First-principles data

tetragonal RhCo₃Al₄ intermetallic (P4/mmm), substitutional ruthenium impurity at the rhodium site, 1 in 4 by WC → near-Fermi-level density of states (DOS, window half-width ≈ 0.4 eV) 0.415 states/eV per atom
trigonal SrAlSi₂ (strontium aluminum silicide) (P-3m1), neutral hydrogen interstitial, 32-atom cell by M11-L → near-Fermi-level density of states (DOS, window half-width ≈ 0.4 eV) 0.158 states/eV per atom
tetragonal RuRh₂Co intermetallic (P4/mmm), neutral rhodium on the ruthenium site, 32-atom cell by r2SCAN → near-Fermi-level density of states (DOS, window half-width ≈ 0.4 eV) 1.013 states/eV per atom, spin polarization around the Fermi energy -22.27 %, max. atomic spin moment ms 2.191 Bohr magnetons
tetragonal Sr₂Cu intermetallic (I4/mcm) by optB86b-vdW → near-Fermi-level density of states (DOS, window half-width ≈ 0.4 eV) 0.829 states/eV per atom
monoclinic Ca₃Pt₆B₂Si (C2/m), neutral vacant calcium site (20-fold site), 36-atom cell by N12 → near-Fermi-level density of states (DOS, window half-width ≈ 0.4 eV) 0.317 states/eV per atom
tetragonal Sr₂Pt₄AlSi₃ (strontium platinum aluminum silicide) (P-4m2), neutral aluminum on the strontium site, 30-atom cell by rev-vdW-DF2 → near-Fermi-level density of states (DOS, window half-width ≈ 0.4 eV) 0.469 states/eV per atom
tetragonal ZnAl intermetallic (P4/mmm), substitutional magnesium impurity at the zinc site, 1 in 16 by HSE06 → near-Fermi-level density of states (DOS, window half-width ≈ 0.4 eV) 0.297 states/eV per atom
orthorhombic TiNbW₄N₆ (titanium niobium tungsten nitride) (Pmm2) by r²SCAN+SOC → near-Fermi-level density of states (DOS, window half-width ≈ 0.4 eV) 0.391 states/eV per atom
triclinic PdAgF₆ (palladium silver fluoride) (P-1), substitutional oxygen impurity at the fluorine site (site 1 of 6), 1 in 36 by r²SCAN+rVV10 (remark: doubtful: the average over energy may be far from the value at the Fermi level itself, and can even change the other way) → near-Fermi-level density of states (DOS, window half-width ≈ 0.4 eV) 0.441 states/eV per atom
YZr3N4 (Cmmm), neutral N vacancy (next to 1 Y and 5 Zr), 32-atom cell by PBEsol → near-Fermi-level density of states (DOS, window half-width ≈ 0.4 eV) 0.284 states/eV per atom
tetragonal Pd₇AgSe₂ (palladium silver selenide) (I4/mmm) by r2SCAN → near-Fermi-level density of states (DOS, window half-width ≈ 0.4 eV) 0.610 states/eV per atom
tetragonal Mg₂Sc₂Ir₄B (magnesium scandium iridium boride) (I4/mmm) by PBEsol → near-Fermi-level density of states (DOS, window half-width ≈ 0.4 eV) 0.298 states/eV per atom
rhombohedral TbC₃O₆H₃ (R3m) by BEEF-vdW → near-Fermi-level density of states (DOS, window half-width ≈ 0.4 eV) 0.289 states/eV per atom, spin polarization around the Fermi energy -100 %, max. atomic spin moment ms 5.794 Bohr magnetons [expt.: ordered moment 8.86 μB (for Tb, 1.5 K, neutron powder diffraction in a 3 T field)]
orthorhombic Ni₅In₂Sn intermetallic (Cmmm) by PBEsol (remark: doubtful: the average over energy may be far from the value at the Fermi level itself, and can even change the other way) → near-Fermi-level density of states (DOS, window half-width ≈ 0.4 eV) 0.629 states/eV per atom
tetragonal Sc₈CdGa₂₃ intermetallic (P4/mmm) by r²SCAN+SOC → near-Fermi-level density of states (DOS, window half-width ≈ 0.4 eV) 0.318 states/eV per atom
hexagonal Hf₅Si₃ (hafnium silicide) (P6₃/mcm), substitutional gallium impurity at the silicon site, 1 in 12 by HSE06 → near-Fermi-level density of states (DOS, window half-width ≈ 0.4 eV) 0.353 states/eV per atom
monoclinic Zr₃Ir₂NiZn₂Ga (Cm), neutral gallium on the iridium site, 27-atom cell by PBEsol → near-Fermi-level density of states (DOS, window half-width ≈ 0.4 eV) 0.569 states/eV per atom
tetragonal MgLa₂Au₃Ga₄ intermetallic (P-4m2), neutral carbon interstitial, 30-atom cell by AM05 → near-Fermi-level density of states (DOS, window half-width ≈ 0.4 eV) 0.443 states/eV per atom
Ti4In9Hg (Pm), middle pair by r2SCAN (remark: doubtful: the average over energy may be far from the value at the Fermi level itself, and can even change the other way) → near-Fermi-level density of states (DOS, window half-width ≈ 0.4 eV) 0.671 states/eV per atom
D011 NiAl₃, substitutional cadmium impurity at the aluminum site (3-fold site), 1 in 24 by mBEEF → near-Fermi-level density of states (DOS, window half-width ≈ 0.4 eV) 0.292 states/eV per atom
orthorhombic VAl₂ intermetallic (Fddd) by HSE06 → near-Fermi-level density of states (DOS, window half-width ≈ 0.4 eV) 0.319 states/eV per atom
tetragonal V₅S₄ (vanadium sulfide) (I4/m), substitutional ruthenium impurity at the vanadium site (7-fold site), 20% Ru by optB88-vdW → near-Fermi-level density of states (DOS, window half-width ≈ 0.4 eV) 0.706 states/eV per atom
TiW7 (P-4m2) by r²SCAN+SOC → near-Fermi-level density of states (DOS, window half-width ≈ 0.4 eV) 0.602 states/eV per atom
hexagonal La₅Pb₃C (lanthanum lead carbide) (P6₃/mcm), substitutional phosphorus impurity at the carbon site, 1 in 4 by r²SCAN+SOC → near-Fermi-level density of states (DOS, window half-width ≈ 0.4 eV) 0.704 states/eV per atom
orthorhombic Ca₂RuIrSn₄ intermetallic (Amm2), substitutional hafnium impurity at the calcium site (next to 3 Ir and 10 Sn), 1 in 8 by HISS → near-Fermi-level density of states (DOS, window half-width ≈ 0.4 eV) 0.326 states/eV per atom
Sr2AgGa3Al4 (P-4m2) by TM (remark: doubtful) → near-Fermi-level density of states (DOS, window half-width ≈ 0.4 eV) 0.265 states/eV per atom
rhombohedral Ta₃V₃Rh₂ intermetallic (R32) by PBEsol (remark: doubtful: the average over energy may be far from the value at the Fermi level itself, and can even change the other way) → near-Fermi-level density of states (DOS, window half-width ≈ 0.4 eV) 0.887 states/eV per atom
monoclinic PdZn₃ intermetallic (C2/m), neutral vacant palladium site, 32-atom cell by HISS → near-Fermi-level density of states (DOS, window half-width ≈ 0.4 eV) 0.236 states/eV per atom
orthorhombic Sc₄AgAl₃ intermetallic (Pmmm), neutral vacant aluminum site (site 1 of 2), 32-atom cell by PBEsol → near-Fermi-level density of states (DOS, window half-width ≈ 0.4 eV) 0.761 states/eV per atom
Zr3NiCu2Al3 (P31m) by r²SCAN+rVV10 → near-Fermi-level density of states (DOS, window half-width ≈ 0.4 eV) 0.516 states/eV per atom
HfCo4Ga3 (P4/mmm) by optPBE-vdW → near-Fermi-level density of states (DOS, window half-width ≈ 0.4 eV) 0.657 states/eV per atom
Ti2TaMoPt4Al8 (Fmm2) by r2SCAN → near-Fermi-level density of states (DOS, window half-width ≈ 0.4 eV) 0.647 states/eV per atom, mixing energy relative to TiMoPt₂Al₄ and TiTaPt₂Al₄ in the Pmm2 structure -0.508 meV atom⁻¹